Simulation summary

Sr3HfVO7 in I4mm, no. 107 was studied in GGA-PBEsol, where its net moment equals 0.06 μB/atom.

Cs6O2ICl in P-6m2, no. 187 was studied in r²SCAN, where its calculated smallest direct gap equals 2.164 eV.

Within GGA-PBEsol, Al2PAs in R3m, no. 160 (ε_[0001] = -3%, uniaxial) is found to have a lattice constant a of 3.968 Å, a lattice constant c of 18.74 Å, a density of 3.116 g/cm³, a mean distance to the nearest neighbour of 2.373 Å, a shortest distance from As to its first shell of neighbours of 2.422 Å and a longest distance from As to its first shell of neighbours of 2.426 Å.

ZrTiN2O in Cm, no. 8 (ε_[100] = +0.8%, uniaxial) was studied in GGA-PBEsol, where its energy relative to the unstrained cell equals 0.337 meV/atom and its uniaxial stress, positive in tension equals 1.349 GPa.

Within PBE+D3(BJ), As2YB3N6 in P3m1, no. 156 is found to have a density of 4.198 g/cm³, a mean distance to the nearest neighbour of 1.779 Å, a lattice constant a of 2.729 Å, a lattice constant c of 21.79 Å and a mean distance from the Y site to its 3 nearest neighbours of 2.093 Å.

Within PBE+D3(BJ), In2PAs in P-4m2 (+3% uniaxial strain along [100]) is found to have a volume of 27.4 Å³/atom.

Within GGA-PBEsol, Ag2TaNbO6 in R3, no. 146 ((0001) in-plane biaxial strain of +2%, no out-of-plane cell relaxation) is found to have a calculated smallest direct gap of 2.030 eV.

Experiment gives unstrained Si3N4 (c (cubic), Fd-3m) a band gap of 4.8 eV. Within AM05, beta-Si3N4 (ε_[0001] = +2.25%, uniaxial) is found to have a calculated smallest direct gap of 4.017 eV.

CuGaS2 in P3m1, no. 156 (biaxial ε∥ = +1%, (10-10) plane) was studied in DFT-LDA, where its mean Fermi velocity equals 2.307 10⁵ m/s.

Experimentally, SiC (phase not stated) has a formation enthalpy of -65.3 kJ/mol (298 K). Within SCAN, 14H-SiC (remark: doubtful: it includes the strain energy of another functional's geometry) is found to have an energy of formation of -0.34 eV/atom.

Experiment gives GaAs (F-43m) a volume of 22.59 Å³/atom (diffraction). Within GGA-PBE, WZ GaAs is found to have a volume of 24.0 Å³/atom.

Within GGA-PBEsol, Pb4SSeTe2 in Pm, no. 6 (remark: doubtful: it includes the strain energy of another functional's geometry) is found to have an energy of formation of -0.38 eV/atom.

Within HSE06@PBE, Zn2Cd2SSeTe2 in Pmm2, no. 25 is found to have a calculated band gap of 1.24 eV.

Experimentally, Ru (P63/mmc) has a volume of 13.55 Å³/atom (diffraction). Ru was studied in r²SCAN, where its volume equals 13.6 Å³/atom.

TiRuO4 in Cmmm, no. 65 (biaxial ε∥ = +1.5%, (100) plane) was studied in GGA-PBE, where its longest distance from O to its first shell of neighbours equals 2.050 Å and its strain normal to the (100) plane equals -0.496 %.

In8Te3Se3S2 in Pm, no. 6 was studied in DFT-LDA (remark: doubtful: it includes the strain energy of another functional's geometry), where its energy of formation equals -0.40 eV/atom.

InGa2PAs2 in Imm2, no. 44 was studied in GGA-PBEsol, where its energy of formation equals -0.29 eV/atom.

vacancy-ordered double perovskite Rb2PtCl6 in Fm-3m, no. 225 was studied in GW (G0W0 from PBE), where its calculated band gap equals 4.15 eV.

Within GGA-PBE, Mg5ZnO6 in P2/m (-3.6% uniaxial strain along [001]) is found to have an energy relative to the unstrained cell of 12.31 meV/atom and a uniaxial stress, positive in tension of -10.97 GPa.

K2TaNbO6 in P4/mmm (+1.8% shear strain between [001] and [100]) was studied in GGA-PBE (remark: doubtful: it includes the strain energy of another functional's geometry), where its energy relative to the unstrained cell equals 1.459 meV/atom.

Within GGA-PBE, Ir2Cu in I4/mcm, no. 140 is found to have an energy of formation of 0.41 eV/atom.

In the lab, unstrained PbS (rocksalt, Fm-3m) shows a smallest direct gap of 0.41 eV (300 K). Within GW (G0W0 from PBE), galena (PbS) in Fm-3m (+0.75% biaxial strain in the (001) plane) is found to have a calculated smallest direct gap of 0.848 eV.

Within GGA-PBE, ScB3N4 in P-43m is found to have an energy of formation of -0.60 eV/atom.

Within r2SCAN+rVV10, YGa3N4 in Cmmm, no. 65 (cell parameters taken from YSc3N4) is found to have a calculated band gap of 0.00 eV.